Within PET-OMat-S (machine-learned potential), tetragonal Ta₂Rh₃ (space group I4/mmm) is found to have a formation energy per atom of -0.48 eV per atom. Within DFT (PBEsol), L12 PtCo₃ is found to have an atomic volume of 11.7 Å³/atom. CuTi2Sb3 (space group P-4m2) was studied in SCAN+rVV10, where its atomic volume equals 19.2 Å³/atom. In experiments on CuTi2Sb3 (P-4m2), the volume is 22.18 Å³/atom (diffraction). Within r2SCAN meta-GGA, BeHg3S4 (space group P-43m) is found to have a computed minimum vertical band gap of 0.914 eV. Within r2SCAN meta-GGA, RuPt4NiSi4 (space group Amm2) is found to have a Voigt–Reuss–Hill shear modulus of 63.61 GPa, an aggregate Young's modulus Y (VRH) of 173.0 GPa, a Poisson's ratio (Hill) of 0.360, a longitudinal sound speed in the polycrystalline material of 4.873 km/s, an aggregate shear-wave velocity VS of 2.279 km/s and an elastic Debye temperature θD of 314.9 K. Within r2SCAN meta-GGA, orthorhombic SnHg₃S₄ (space group Pmm2) (remark: doubtful: it includes the strain energy of another functional's geometry) is found to have a formation energy per atom of -0.16 eV per atom. Within HSE06 hybrid DFT, rhombohedral BaPd₄O₈ (space group R3̄m) is found to have an atomic volume of 16.0 Å³/atom. La3Au2 (space group R-3c) was studied in HISS, where its computed VBM–CBM gap equals 0.00 eV. Within DFT (PBEsol), trigonal AlB₅N₆ (space group P3m1) (pressurized to 3 GPa) is found to have a lowest Γ-point phonon frequency excluding acoustic modes (imaginary reported as negative) of 153.2 cm⁻¹, a mean electronic dielectric constant ε∞ of 4.839, a static refractive index n(0) averaged over directions of 2.200 and a birefringence (ne − no) of 0.050. Within DFT-LDA, HgCN2 (space group P21/c) (-1% biaxial strain in the (001) plane) is found to have a computed VBM–CBM gap of 1.90 eV. Within PET-OMat-S (machine-learned potential), tetragonal CrCo₇ (space group P4/mmm) is found to have a lowest Γ-point phonon frequency excluding acoustic modes (imaginary reported as negative) of 155.0 cm⁻¹. NbMo3Co3 (space group P-6m2) was studied in HSEsol, where its electronic density of states near the Fermi level (within about 0.2 eV) equals 0.594 states/eV per atom. trigonal PdAuCu₃In (space group P3m1) was studied in PET-OMat-S (machine-learned potential), where its formation energy per atom equals -0.11 eV per atom. Within vdW-DF2, tetragonal Rb₂AgNbO₄ (space group I4̄2m) (lattice fixed to that of Rb₂KNbO₄) is found to have a computed VBM–CBM gap of 1.55 eV. A 2D sheet of TaMoS₂Se₂ (uniaxial ε = +1% along the shortest lattice translation) was studied in r²SCAN+rVV10, where its computed VBM–CBM gap equals 0.00 eV. Within TASK, monoclinic H₂CdF₄ (space group C2/m) (pressurized to 2.5 GPa) is found to have a hole effective mass (harmonic mean over directions) of 3.054 m0. Within DFT (PBEsol), tetragonal W₅Ge₃ (space group I4/mcm) (ε_biax = -2% in the (001) plane) is found to have an electronic density of states near the Fermi level (within about 0.4 eV) of 0.642 states/eV per atom, a strain energy of 18.14 meV per atom and an average in-plane normal stress (+ tensile, − compressive) of -9.375 GPa. Within MS0, C6H10Cl4N4Pt (space group P-1) (at 1.5 GPa) (remark: doubtful) is found to have a hole effective mass (harmonic mean over directions) of 4.331 m0. triclinic Sr₂CaGa₂P₄ (space group P1) (+1% strain applied along the [100] axis) was studied in DFT (PBEsol), where its atomic volume equals 23.5 Å³/atom. orthorhombic Cs₂SeS₂ (space group Cmc2₁) (-2% strain applied along the [001] axis) was studied in SevenNet-0 (machine-learned potential), where its atomic volume equals 37.8 Å³/atom. cubic GdAg₂In (space group Fm3̄m) was studied in DFT (PBEsol), where its lattice parameter a equals 6.921 Å, its calculated density equals 9.772 g/cm^3, its mean nearest-neighbour distance equals 2.997 Å, its minimum distance from Gd to its nearest neighbors equals 2.997 Å and its maximum first-shell Gd–neighbour separation r_max equals 2.997 Å. Measurements on GdAg2In (Fm-3m) find a = 6.965 Å (diffraction). tetragonal Sb₂AlP₂As (space group I4/mmm) was studied in N12-SX, where its computed VBM–CBM gap equals 0.00 eV. Within mBEEF, trigonal Hf₆NO (space group P3̄) (ε_biax = +2% in the (0001) plane) is found to have an electronic density of states near the Fermi level (within about 0.4 eV) of 0.548 states/eV per atom. Within WC, tetragonal SrSnO₃ (space group P4/mbm) is found to have a computed VBM–CBM gap of 1.44 eV. When SrSnO3 (perovskite, Pnma) is measured, the optical gap is 4.06 eV.